{"compound": "hexagonal gadolinium(III) oxide", "system": "(11-20) biaxial strain, ε_∥ = +1.6%, ε_⊥ = 0", "method": "HSE", "remark": "doubtful: the k-points may have missed a band edge, or a crossing of bands", "calculated energy band gap [eV]": 5.54, "measured": "unstrained Gd2O3 (cubic, Ia-3): band gap = 5.4 eV"}
{"compound": "Zr4TiSe5", "space_group": "#12", "method": "mBEEF", "V/N [Å3/atom]": 21.5}
{"compound": "La3Cu7Pd2", "space_group": "#166", "method": "DFT-LDA", "remark": "doubtful: it includes the strain energy of another functional's geometry", "formation energy per atom [eV/atom]": -0.23}
{"compound": "PuOs2Ge2", "space_group": "#139", "method": "HSE", "V/N [Å3/atom]": 18.1}
{"compound": "RbSeO2F", "space_group": "P21/m", "system": "-0.8% biaxial strain in the (001) plane", "method": "HSE", "calculated energy band gap [eV]": 5.19}
{"compound": "La2YScO6", "space_group": "#187", "method": "SOGGA", "formation energy per atom [eV/atom]": -3.24}
{"compound": "ZrTaNb", "space_group": "#156", "system": "(0001) biaxial strain, ε = -2.4%", "method": "WC", "average DOS within approximately ±0.2 eV of the Fermi level [states/eV per atom]": 1.294, "mean Fermi speed [10⁵ m/s]": 3.114, "strain energy E_s [meV per atom]": 14.44, "average in-plane normal stress (+ tensile, − compressive) [GPa]": -5.204}
{"compound": "Hf2PdN", "space_group": "#63", "system": "uniaxial strain ε = +2% along [100]", "method": "r²SCAN", "unit-cell edge length a [angstrom]": 3.241, "cell parameter along the b axis [angstrom]": 16.60, "unit-cell edge length c [angstrom]": 4.483, "mass density [g cm⁻³]": 13.14, "mean nearest-neighbour (NN) spacing [angstrom]": 2.366, "min. Pd–1NN distance [angstrom]": 2.693}
{"compound": "Cr6N", "space_group": "#162", "method": "HSE", "average DOS within approximately ±0.2 eV of the Fermi level [states/eV per atom]": 0.601}
{"compound": "NaLaZr2O6", "space_group": "R3", "system": "on the lattice of NaLaTi2O6", "method": "DD-r2SCANH", "calculated energy band gap [eV]": 6.53}
{"compound": "Ti2NbAl9", "space_group": "#12", "system": "(001) biaxial strain, ε_∥ = +3%, ε_⊥ = 0", "method": "r²SCAN", "mean nearest-neighbour (NN) spacing [angstrom]": 2.743, "min. Nb–1NN distance [angstrom]": 2.760, "maximum first-shell Nb–neighbour separation r_max [angstrom]": 2.952}
{"compound": "germanium monoselenide", "space_group": "#194", "system": "(10-10) biaxial strain, ε = +1.2%", "method": "r²SCAN", "V/N [Å3/atom]": 22.9, "measured": "unstrained GeSe (Pnma): volume = 22.91 Å³/atom (diffraction)"}
{"compound": "BaPb2Te3", "space_group": "#164", "method": "AM05", "V/N [Å3/atom]": 36.6}
{"compound": "Pb4CdS2Se3", "space_group": "#166", "method": "GGA-PBEsol", "calculated energy band gap [eV]": 0.30}
{"compound": "InS", "space_group": "Fm-3m", "system": "at 1.5 GPa", "method": "GGA-PBEsol", "V/N [Å3/atom]": 21.2, "measured": "InS (Pnnm) at ambient pressure: volume = 23.29 Å³/atom (diffraction)"}
{"compound": "Sr2Fe2BiSbN", "space_group": "Cm", "system": "on the lattice of Sr2Fe2BiAsN", "method": "HSE", "calculated energy band gap [eV]": 0.00}
{"compound": "Tl4MnSnF12", "space_group": "R-3m", "system": "+1% biaxial strain in the (0001) plane", "method": "r²SCAN", "harmonic mean of the directional hole effective masses [m₀]": 2.163, "maximum local spin moment [μB]": 2.768, "strain energy E_s [meV per atom]": -0.035, "average in-plane normal stress (+ tensile, − compressive) [GPa]": 0.277}
{"compound": "ScCu4As2", "space_group": "#136", "method": "PET-OMat-S (machine-learned potential)", "elastic modulus C44 [GPa]": 36.54, "Voigt-Reuss-Hill Poisson ratio ν_VRH": 0.340, "longitudinal sound velocity v_l (polycrystalline) [km s⁻¹]": 4.758, "aggregate shear-wave velocity V_S [km s⁻¹]": 2.343, "Debye temperature from elastic wave velocities [K]": 318.9}
{"compound": "HfZrNiCo", "space_group": "#216", "method": "RPA@PBEsol", "remark": "doubtful: it includes the strain energy of another functional's geometry", "formation energy per atom [eV/atom]": -0.32}
{"compound": "La4PtSe3", "space_group": "#65", "system": "uniaxial strain ε = +1% along [010]", "method": "vdW-DF", "calculated energy band gap [eV]": 0.00}
{"compound": "MnIr3O8", "space_group": "#166", "method": "DFT-LDA", "average DOS within approximately ±0.4 eV of the Fermi level [states/eV per atom]": 0.699, "near-E_F spin polarization [%]": 1.25, "maximum local spin moment [μB]": 2.525}
{"compound": "PbMgS2", "space_group": "#122", "method": "HSE", "calculated direct band gap [eV]": 2.561, "harmonic mean of the directional hole effective masses [m₀]": 0.734}
{"compound": "MnCo5Tl6", "space_group": "#65", "system": "(001) biaxial strain, ε = -1%", "method": "GGA-PBEsol", "maximum first-shell Co–neighbour separation r_max [angstrom]": 3.251, "strain perpendicular to the (001) plane [%]": 1.270}
{"compound": "monoclinic zirconium oxide", "space_group": "#14", "method": "HSE06+BSE", "refractive index at 589 nm including excitonic effects": 2.293, "measured": "refractive index = 2.2 (baddeleyite, at 589 nm)"}
{"compound": "Au2MnSiSe4", "space_group": "#121", "method": "MACE-MPA-0 (machine-learned potential)", "V/N [Å3/atom]": 24.8}
{"compound": "NaLi2AcP2", "space_group": "P-3m1", "method": "r²SCAN", "harmonic mean of the directional hole effective masses [m₀]": 0.455}
{"compound": "PtSSe", "space_group": "#186", "method": "r2SCAN+rVV10", "mass density [g cm⁻³]": 8.227, "mean nearest-neighbour (NN) spacing [angstrom]": 2.441, "unit-cell edge length a [angstrom]": 3.624, "unit-cell edge length c [angstrom]": 10.86, "avg. NN distance at the Pt site (6 neighbors) [angstrom]": 2.452}
{"compound": "GaAlPAs", "space_group": "Cm", "method": "MACE-MPA-0 (machine-learned potential)", "V/N [Å3/atom]": 22.1}
{"compound": "SO2", "space_group": "Aea2", "method": "r2SCANh", "calculated direct band gap [eV]": 4.526}
{"compound": "C4H6N4O3S2", "space_group": "P-1", "method": "rVV10", "remark": "doubtful", "harmonic mean of the directional hole effective masses [m₀]": 5.554}
{"compound": "MgZrAu", "space_group": "#189", "method": "SevenNet-l3i5 (machine-learned potential)", "V/N [Å3/atom]": 20.3}
{"compound": "CuCNS", "space_group": "#186", "system": "uniaxial strain ε = -4.5% along [11-20]", "method": "HSE", "unit-cell edge length a [angstrom]": 3.916, "unit-cell edge length c [angstrom]": 10.97, "mass density [g cm⁻³]": 2.875, "mean nearest-neighbour (NN) spacing [angstrom]": 1.475, "min. C–1NN distance [angstrom]": 1.161, "maximum first-shell C–neighbour separation r_max [angstrom]": 1.161, "measured": "unstrained CuCNS (β, 2H, P63mc): a = 3.856, c = 10.97 Å (single crystal, X-ray diffraction); unstrained CuCNS (phase not stated): density = 2.85 g/cm³ (288 to 298 K)"}